crystal  space group  system  method  remark  result  experiment
CsCl-type MnRh  -  nickel substitutional on rhodium, substituted fraction x = 1/16  SOGGA  -  DOS within ~0.4 eV of E$_{F}$ 0.768 states/eV per atom; spin polarization near E$_{F}$ 63.91 %; total magnetic moment per cell 65.56 μB; maximum local spin moment 3.428 μB  -
ScNiAl4  P21/m  (110) surface, 3.8 Å film  HSE06  -  theoretical energy band gap 0.00 eV  -
Föppl-structure LiO  -  tantalum substitutional on lithium (site 2 of 2), substituted fraction x = 1/16  SCAN+rVV10  -  maximum local spin moment 0.362 μB  -
CoPtF6  R-3  Cr substituting for Co, 1 in 4  r²SCAN+rVV10  -  total magnetic moment per cell 11 μB; maximum local spin moment 2.700 μB  -
B4PAsSb2  R3m  (11-20) surface, 5.2 Å film  HSE06  -  theoretical energy band gap 0.00 eV  -
BeS$_{2}$Zn  Pmn2$_{1}$, #31  (100) face, 10.8 Å thick film  HSE06  -  mean distance to the closest neighbouring atom 2.126 Å; vertical distance between the film's topmost and bottommost nuclei 9.528 Å; minimum interatomic distance 2.016 Å  -
AlVO4  Pnc2  neutral Al-on-V antisite, 24-atom cell, from the pure elements  PBEsol  -  energy of formation 2.45 eV  -
V6Nb  R-3  -  PBEsol+DMFT  -  theoretical energy band gap 0.00 eV  -
CdTe$_{7}$Zn$_{6}$  R3m, #160  neutral tellurium vacancy defect (site 3 of 7), 42-atom simulation cell, with respect to the elemental phases  LDA  doubtful: it includes the strain energy of another functional's geometry  energy of formation 3.71 eV  -
Ba$_{2}$Zn  I4/mcm, #140  -  LDA  without LO-TO splitting  highest phonon wavenumber at q = 0 (without LO–TO splitting) 119 cm^-1  -
Nb10CuRh  C2/m  -  PBEsol  -  theoretical energy band gap 0.00 eV  -
AcLaRb$_{2}$S$_{4}$  P2/m, #10  antimony substitutional on sulfur (next to 2 Ac, 1 La and 3 Rb), substituted fraction x = 1/16  r²SCAN+D4  -  total magnetic moment per cell 1 μB; maximum local spin moment 0.541 μB  -
Zn5SSe4  I-4  -  HSE06  -  theoretical largest energy gap near the Fermi level 2.592 eV; theoretical energy of the lowest unoccupied state relative to the highest occupied state 2.592 eV  ZnS0.2Se0.8 (P63mc): band gap = 2.84 eV (nanostructure, UV-vis absorption edge)
fergusonite NbO$_{4}$Y  -  lanthanum substitutional on niobium, substituted fraction x = 1/4  PBEsol  -  substitutional energy 3.80 eV  -
Al$_{2}$Ru$_{8}$TaZr$_{5}$  P2/m, #10  -  r²SCAN  -  formation energy per atom -0.76 eV/atom  -
MoN$_{3}$Ta$_{2}$  Pmc2$_{1}$, #26  (010) face, 8.9 Å thick film  r²SCAN+SOC  -  workfunction 4.83 eV  -
Hf3TiS4  Fmm2  -  r²SCAN  -  DOS within ~0.4 eV of E$_{F}$ 0.145 states/eV per atom; alloy formation enthalpy from the P-6m2 parent compounds TiS and HfS 6.984 meV/atom  -
In$_{2}$RhS$_{4}$  Imma, #74  neutral indium vacancy defect (4-fold site), calculated in a cell of 28 atoms  WC  -  DOS within ~0.4 eV of E$_{F}$ 0.170 states/eV per atom  -
Ag$_{7}$Cu  P-1, #2  neutral copper on the silver site (site 1 of 4), 24-atom cell, Cu-rich growth conditions  PBEsol  -  energy of formation 0.35 eV  -
Ni$_{2}$Pt$_{3}$Y  P6/mmm, #191  iron substitutional on nickel, substituted fraction x = 1/12  r²SCAN  -  a-axis length 5.289 Å; c-axis length 4.034 Å; ⟨d$_{NN}$⟩ (dopant site, 6-fold coordination) 2.553 Å; change in cell volume per atom 0.585 %  -
AlAs$_{7}$Ga$_{3}$In$_{3}$  P1, #1  neutral arsenic vacancy defect (site 4 of 7), calculated in a cell of 28 atoms  PBEsol  -  theoretical energy of the lowest unoccupied state relative to the highest occupied state 0.000 eV  -
Fe$_{2}$NiPdPt$_{2}$  Cm, #8  (010) face, 7.6 Å thick film  SevenNet-l3i5 (machine-learned potential)  -  γ$_{surf}$ 1.79 J m-2  -
Ag$_{4}$Se$_{4}$Si  Cm, #8  -  PBEsol  -  theoretical direct gap E$_{g}$,dir 0.536 eV  -
AlC$_{4}$Ta$_{2}$Ti  P2/m, #10  neutral tantalum on the titanium site, calculated in a cell of 32 atoms  r²SCAN+rVV10  -  DOS within ~0.4 eV of E$_{F}$ 0.231 states/eV per atom  -
Ir3Sn4  -  (10-11) film, about 7 Å thick  BEEF-vdW  -  workfunction 4.51 eV  -
hollandite-type MnO$_{2}$  -  (110) face, 20.6 Å thick film  r²SCAN  not the ground state  magnetization M 1.00 μB/atom  -
CoGe$_{2}$  C2/m, #12  (100) face, 14.4 Å thick film  SOGGA  -  workfunction 4.54 eV  -
B19 PtV  Pmma, #51  (001) face, 19.0 Å thick film  BEEF-vdW  doubtful: it includes the strain energy of another functional's geometry  γ$_{surf}$ 1.94 J m-2  -
Al$_{6}$Cu$_{7}$  R-3m, #166  silver substitutional on copper (12-fold site), substituted fraction x = 1/28  r²SCAN  -  a-axis length 4.912 Å; c-axis length 25.27 Å; ⟨d$_{NN}$⟩ (dopant site, 12-fold coordination) 2.696 Å; change in cell volume per atom 1.319 %  -
FeGeK$_{2}$Te$_{4}$  I-42m, #121  -  rVV10  -  maximum local spin moment 3.205 μB  -
monoclinic P$_{2}$W  -  bismuth substitutional on phosphorus (6-fold site), substituted fraction x = 1/24  r²SCAN+SOC  doubtful: it includes the strain energy of another functional's geometry  substitutional energy 3.34 eV  -
Cs3CoCl5  I4/mcm  -  PBEsol+DMFT  -  largest screened d-shell local moment in the paramagnetic phase 2.874 μB; maximum short-time (τ = 0) d-shell moment 2.896 μB  -